DFT results

Crystal & Space group & Case & Method & Remark & Result & experiment \\
\hline
zinc-blende ZnS & F$\bar{4}$3m, #216 & +0.8% uniaxial strain parallel to [001] & PET-OMAD-S (machine-learned potential) & - & E$_{strained}$ − E$_{unstrained}$ 0.239 meV/atom; uniaxial stress σ (positive in tension) 0.477 GPa & - \\
Ba2ZnTeO6 & Fm-3m & -2% biaxial strain in the (001) plane & BLYP & - & CBM effective mass 0.21 m₀ & - \\
ReSSe & - & sheet & DFT-LDA & doubtful & E$_{vac}$ − E$_F$ 4.50 eV & - \\
HfPtSi$_2$ & Pmn2$_1$, #31 & biaxially strained by -1.2% in the (001) plane & PET-OMAD-S (machine-learned potential) & - & E$_{strained}$ − E$_{unstrained}$ 3.848 meV/atom; average in-plane stress (tensile positive) -3.369 GPa & - \\
PdSbI & Pca21 & -3% biaxial strain in the (001) plane & rev-vdW-DF2 & - & near-Fermi-level density of states (DOS, window half-width ≈ 0.4 eV) 0.538 states/eV per atom; E$_{strained}$ − E$_{unstrained}$ 10.61 meV/atom; average in-plane stress (tensile positive) -2.254 GPa & - \\
WTe2 & - & sheet & HSEsol & - & theoretical minimum vertical band gap 1.697 eV & - \\
ordered Mg$_{0.5}$Zn$_{2.5}$PbTe$_4$ & P3m1, #156 & lattice fixed to that of MgCd$_2$Zn$_5$Te$_8$ & GGA-PBEsol & - & theoretical minimum vertical band gap 0.592 eV & - \\
ordered Sn$_{0.75}$Si$_{0.75}$Ge$_{0.5}$C & P3m1, #156 & -4.5% uniaxial strain parallel to [1$\bar{1}$00] & rev-vdW-DF2 & - & cell volume per atom 16.3 Å3/atom & - \\
ordered ZrSe$_{1.5}$S$_{1.5}$ & - & 2D sheet, both in-plane lattice constants changed by -2% & PET-MAD-S 1.6 (machine-learned potential) & - & E$_{strained}$ − E$_{unstrained}$ 6.797 meV/atom; mean in-plane stress (σ$_{xx}$ + σ$_{yy}$)/2 (negative in compression) -2.245 N/m & - \\
Hf$_2$CN & R$\bar{3}$m, #166 & biaxially strained by +3% in the (11$\bar{2}$0) plane & GGA-PBEsol & - & near-Fermi-level density of states (DOS, window half-width ≈ 0.2 eV) 0.240 states/eV per atom; mean Fermi speed 8.650 10⁵ m/s; E$_{strained}$ − E$_{unstrained}$ 36.49 meV/atom; average in-plane stress (tensile positive) 15.93 GPa & - \\
NiAs-type PtSn & P6$_3$/mmc, #194 & - & r2SCAN meta-GGA & - & cell volume per atom 20.3 Å3/atom & volume 19.81 Å³/atom (diffraction) \\
HfNb$_3$N$_4$ & Pmm2, #25 & - & r²SCAN+rVV10 & doubtful: it includes the strain energy of another functional's geometry & relative energy vs. Imm2 ordering 1.026 meV/atom & - \\
Sc$_2$Co$_{12}$P$_7$ & P$\bar{6}$, #174 & - & GGA-PBE & - & largest on-site spin moment 0.750 μB & - \\
wurtzite gallium monoarsenide & - & +1.5% uniaxial strain parallel to [0001] & r2SCAN meta-GGA & without LO-TO splitting & highest Γ-point phonon frequency 269 cm^-1 & GaAs (P63mc): highest zone-centre phonon 267 cm⁻¹ (nanostructure, Raman scattering at room temperature) \\
TlGaSSe & - & 2D sheet & HSE06 hybrid DFT & doubtful & ionization energy 5.75 eV & - \\
ordered ZnSe$_{0.5}$Te$_{0.5}$ & P2, #3 & - & SevenNet-l3i5 (machine-learned potential) & - & bulk modulus 56 GPa & - \\
ordered Sn$_{0.25}$Ge$_{0.25}$Si$_{0.5}$O$_2$ & Imm2, #44 & +1% uniaxial strain parallel to [010] & r2SCAN meta-GGA & - & cell volume per atom 9.3 Å3/atom & - \\
TiTa & Cmmm, #65 & -1.2% uniaxial strain parallel to [100] & GGA-PBE & - & near-Fermi-level density of states (DOS, window half-width ≈ 0.2 eV) 1.795 states/eV per atom; mean Fermi speed 3.484 10⁵ m/s; E$_{strained}$ − E$_{unstrained}$ 0.444 meV/atom; uniaxial stress σ (positive in tension) -0.867 GPa & - \\
Na$_3$LiCrO$_4$ & P$\bar{1}$, #2 & - & PBE+U & - & lattice parameter a 5.471 Å; b lattice parameter 5.674 Å; unit-cell parameter c 8.634 Å & - \\
indium orthotantalate (InTaO$_4$) & Cmmm, #65 & - & HSE06 hybrid DFT & - & theoretical minimum vertical band gap 3.987 eV & - \\
ordered Mg$_{0.5}$Zn$_{0.5}$O & Cm, #8 & - & GGA-PBE & - & direction-averaged hole mass m$_h$ (harmonic mean) 0.851 m₀ & - \\
Cr2SeTe & P3m1 & - & GGA-PBE & not the ground state & net spin moment 0.01 Bohr magnetons per atom & - \\
SrFBr & P6$_3$/mmc, #194 & - & HSE06 hybrid DFT & - & theoretical minimum vertical band gap 6.311 eV & - \\
K2InBiI6 & Fm-3m & at 3 GPa & PET-OMAD-S (machine-learned potential) & - & cell volume per atom 40.2 Å3/atom & - \\